Calculated properties

Crystal & Space group & System & expt. & Functional & Result \\
\hline
ordered Ra₂LuTa₀.₈₇₅Nb₀.₁₂₅O₆ & Fm3̄m, cubic & - & - & PBE0 & calculated band gap 5.71 eV \\
vanadium diboride & I4₁/amd, tetragonal & - & - & phonons alone in r²SCAN, at 300 K & mean free path of electrons at 300 K in r2SCAN 6.0 nm \\
Sr₂TiTa₂WO₁₂ & P3, trigonal & - & - & HSE06, of the electrons alone, at long wavelengths & birefringence 0.301; refractive index 1.917 \\
YTiRuO₆ & C2/m, monoclinic & - & - & r2SCAN & density 5.07 g/cm³; energy above competing phases 21 meV/atom; cohesive energy 6.22 eV/atom \\
CaAlGeN₃ & Cc, monoclinic & - & - & r²SCAN+rVV10 & shear modulus 84 GPa; Young's modulus 216 GPa \\
TlCuO & P2₁/m, monoclinic & - & - & r²SCAN+U & net moment 0.00 μB per atom \\
Ti₅Fe₁₆Al₄Si₃ & Immm, orthorhombic & - & - & r2SCAN & shear modulus 146 GPa; Young's modulus 341 GPa \\
BaMn3 & P63/mmc & - & - & r2SCAN & energy of formation 0.30 eV per atom \\
Rb2Ba2Mg7Ga4F24 & Fd-3m & - & - & r2SCAN & net moment 0.00 μB per atom \\
CsInSb₂As₂ & C222₁, orthorhombic & - & - & r²SCAN+rVV10 & bulk modulus 19 GPa \\
MgBeF4 & Cmcm & (111) surface & - & r²SCAN+rVV10 & surface energy 0.74 J/m² \\
NiAs-type BeTe & P63/mmc & - & BeTe (F-43m): cohesive energy = 661 kJ/mol (heats of formation); BeTe (zincblende, F-43m): density = 5.09 g/cm³ (calculated density) & r2SCAN & density 5.84 g/cm³; energy above competing phases 568 meV/atom; cohesive energy 2.93 eV/atom; states at Fermi level 0.11 per eV per atom \\
Mg₃In₂GaAs₃Se₃ & Pm, monoclinic & - & - & r2SCAN & volume 26.5 Å³ per atom \\
Li₂Ti₃Sb₃ & P6₃/mcm, hexagonal & - & - & r2SCAN & volume 19.1 Å³ per atom \\
Sc₃Zr₄Tc₁₆Al & P3m1, trigonal & - & - & PBEsol & bulk modulus 222 GPa \\
Cr2Al4SiB2 & Cmmm & - & - & r2SCAN & volume 12.3 Å³ per atom \\
behierite (tantalum borate) & - & - & volume = 8.82 Å³/atom (diffraction) & r²SCANh & volume 8.8 Å³ per atom \\
TiAuAl & F4̄3m, cubic & temperature: 300, bands: hse06, carriers: holes, doping: 19 & - & perturbation theory (r²SCAN) & electronic permittivity, as AMSET was given it 22.0 \\
LaLu₃Ti₄O₁₄ & R32, rhombohedral & - & - & PBEsol & density 6.91 g/cm³; energy above competing phases 31 meV/atom \\
Si₃PON₅ & P1, triclinic & - & - & PBEsol & largest move of an atom round the self-trapped electron 0.000 Å \\
ordered BeTe₀.₅S₀.₅ & I4̄2d, tetragonal & - & - & DD-r²SCANH with spin-orbit coupling & calculated band gap 3.31 eV \\
Ca₄Cu₃NiV₄O₁₆(OH)₄ & P1̄, triclinic & - & - & HSE06 & calculated least direct gap 3.46 eV \\
bismuth iodate sulfate & P2₁/c, monoclinic & - & - & r2SCAN & calculated band gap 3.30 eV \\
Nb₃Mo₂B₁₂ & R3̄m, rhombohedral & spin-orbit: if heavy & - & anisotropic Eliashberg theory in r²SCAN & superconducting temperature by anisotropic Eliashberg theory in r2SCAN, with any correction for spin-orbit coupling 3.3 K \\
potassium copper fluoride & I4/mcm, tetragonal & temperature: 300 & - & Boltzmann equation in PET-MAD, on a structure that the potential relaxed and DFT didn't & share of the lattice thermal conductivity that is tunnelling between modes at 300 K by the Boltzmann equation in a learned potential 19.75 %; share of the heat-carrying phonons' scattering that is by four-phonon collisions at 300 K by the Boltzmann equation in a learned potential 18.2 %; free path beyond which half of the heat is carried at 300 K by the Boltzmann equation in a learned potential 5.8 nm; lattice thermal conductivity along a at 300 K by the Boltzmann equation in a learned potential 2.67 W/(m K); lattice thermal conductivity along b at 300 K by the Boltzmann equation in a learned potential 2.67 W/(m K); lattice thermal conductivity along c at 300 K by the Boltzmann equation in a learned potential 3.30 W/(m K) \\
BaMnF6 & R-3m & - & - & HSE06 & calculated least direct gap 5.48 eV; calculated band gap with spin-orbit coupling 5.47 eV \\
LiBaAsSe3 & P-3 & - & - & r²SCAN+D3 & bulk modulus 32 GPa \\
Y4MnGa12 & Im-3m & - & - & r2SCAN & density 6.57 g/cm³; energy above competing phases 18 meV/atom; cohesive energy 3.73 eV/atom; states at Fermi level 0.26 per eV per atom \\
Sn2TeS & Pmc21 & - & - & r²SCAN+rVV10 & volume 28.9 Å³ per atom \\
MnAl6C5 & P2/c & (10-1) surface & - & r2SCAN & surface energy 1.78 J/m² \\
Tl₃Sc₃Te₂Se₄ & C2/m, monoclinic & - & - & r2SCAN & volume 28.1 Å³ per atom \\
Sr₂PbTiO₆ & P2₁/c, monoclinic & - & - & r2SCAN & density 6.59 g/cm³; energy above competing phases 37 meV/atom; cohesive energy 5.47 eV/atom \\